Calculations on Ni3Pt (space group P63/mmc) with r2SCAN yield a volume of 11.9 Å³ per atom. With r2SCAN, we obtain for Ta6GeBi (space group P4/mmm, tetragonal) a volume of 18.4 Å³ per atom. With r2SCAN, we obtain for CoPt (space group P63/mmc) a volume of 13.4 Å³ per atom. In experiments on CoPt (P4/mmm), the volume is 13.34 Å³/atom (diffraction). With r2SCAN, we obtain for AgInTe2 (space group P-4m2, tetragonal) a volume of 34.0 Å³ per atom. When AgInTe2 (I-42d) is measured, the volume is 33.02 Å³/atom (diffraction). Calculations on CoBeSi (space group Cmcm, orthorhombic) (ISPIN = 1) with r2SCAN yield a volume of 9.7 Å³ per atom. With r2SCAN, we obtain for Sc2NbO5 (space group P21/c) a volume of 11.7 Å³ per atom. With r2SCAN, we obtain for Mg2MnNi4Al (space group I4/mmm) a volume of 12.7 Å³ per atom. Calculations on KCN (space group C2, monoclinic) with r2SCAN yield a volume of 18.3 Å³ per atom. Calculations on BiGaSiO5 (space group C2/c, monoclinic) (ISPIN = 1) with r2SCAN yield a volume of 11.7 Å³ per atom. Calculations on BaIn2O4 (space group P63/mmc) with r2SCANh yield a volume of 16.8 Å³ per atom. In the lab, BaIn2O4 (P21/c) shows a volume of 14.68 Å³/atom (diffraction). Calculations on LiMnO2 (space group P2_1/c, monoclinic) with r2SCAN+U yield a volume of 9.2 Å³ per atom. Experiment gives LiMnO2 (Pmmn) a volume of 9.23 Å³/atom (diffraction). With r2SCAN, we obtain for Ta4Si (space group P2/c) a volume of 17.2 Å³ per atom. Calculations on V2B2O5 (space group Pna2_1, orthorhombic) with r2SCAN+U yield a volume of 9.0 Å³ per atom. With r2SCAN, we obtain for Ga2O3 (space group I23, cubic) (ISPIN = 1) a volume of 11.9 Å³ per atom. Measurements on Ga2O3 (C2/m) find a volume of 10.44 Å³/atom (273 K, diffraction). Calculations on Cd7CoCr22S40 (space group Cm, monoclinic) with r2SCAN yield a volume of 18.9 Å³ per atom. Calculations on PdV4O9 (space group P4/n, tetragonal) with r2SCAN+U yield a volume of 11.7 Å³ per atom. With r2SCAN, we obtain for Ti2RhCu2Ge2Si2 (space group P212121) (no spin) a volume of 14.3 Å³ per atom. With r2SCAN+rVV10, we obtain for Bi (space group R-3c, rhombohedral) a volume of 34.1 Å³ per atom. Experimentally, Bi (R-3m) has a volume of 35.38 Å³/atom (diffraction). With r2SCAN+rVV10, we obtain for ScAlNb2Te6 (space group P-1, triclinic) a volume of 28.6 Å³ per atom. With r2SCAN, we obtain for CuBe4Zn3P5 (space group Imm2, orthorhombic) a volume of 15.1 Å³ per atom. With r2SCAN, we obtain for WCu (space group Pbcm, orthorhombic) a volume of 13.9 Å³ per atom. Calculations on Mn5AgAs2 (space group Amm2, orthorhombic) with r2SCAN+rVV10 yield a volume of 16.3 Å³ per atom. With r2SCAN, we obtain for Mn2Ti3N3 (space group I4/mmm, tetragonal) a volume of 10.4 Å³ per atom. With r2SCAN+rVV10, we obtain for NbFe2 (space group I4/mmm, tetragonal) a volume of 13.7 Å³ per atom.